Computed values

Ge4Sn (I-4m2) by GFN1-xTB (tight binding) => lowest ω_opt(Γ) (< 0 if imaginary) 28.97 1/cm
trigonal NiCu (No. 164) by DFT-PBE => mean density of states in a window of roughly ±0.2 eV centred on EF 1.115 states/eV per atom, average Fermi velocity 2.653 10⁵ m/s, spin polarization near the Fermi level -62.17 %, maximum atom-resolved spin moment 0.456 Bohr magnetons
Mn2O3 (Ia-3) by DFT-PBEsol => maximum atom-resolved spin moment 3.759 Bohr magnetons [lab value: Mn2O3 (Pbca): ordered moment 3.5 μB (for Mn, 2 K, neutron powder diffraction)]
rhombohedral NbCu (No. 166) by DFT-PBEsol => mass density 8.758 g/cc, mean nearest-neighbour distance 2.715 Å, a 2.715 Å, lattice constant c 13.94 Å, average of the 12 shortest interatomic distances from the Nb site 2.759 Å
Ga3Al3As5Sb (P3m1), +1% biaxial strain in the (0001) plane by DFT-HSE06 => theoretical lowest direct bandgap 0.625 eV
BaPbSn2O6 (Amm2), -1% biaxial strain in the (001) plane by DFT-HSE06 => theoretical E_gap 2.85 eV
L12 Pt3In (No. 221) by DFT-r2SCAN => elastic stiffness constant C44 89.33 GPa, ν (Hill average) 0.354, longitudinal wave velocity of the polycrystalline aggregate 4.182 km s⁻¹, polycrystalline transverse sound velocity 1.987 km s⁻¹, elastic Debye temperature θD 263.2 K [lab value: Debye temperature 272 K (Cu3Au type, calorimetric, extrapolated to 0 K)]
hexagonal Ir2Cu3Al3 (No. 187), at 6 GPa by DFT-PBE => V/N 14.3 Å^3/atom
orthorhombic SnSi5 (No. 44), at 1 GPa by GW (G0W0 from PBE) => theoretical lowest direct bandgap 1.055 eV
tetragonal PbSnO2S (No. 123) by RPBE => theoretical E_gap 0.00 eV
trigonal Sn2ZrMo2S10 (No. 164) by rVV10 => mass density 4.354 g/cc, mean nearest-neighbour distance 2.543 Å, a 3.570 Å, lattice constant c 29.07 Å, average of the 6 shortest interatomic distances from the Zr site 2.562 Å
HfTiNb2N4 (P2/m) by LAK => V/N 10.9 Å^3/atom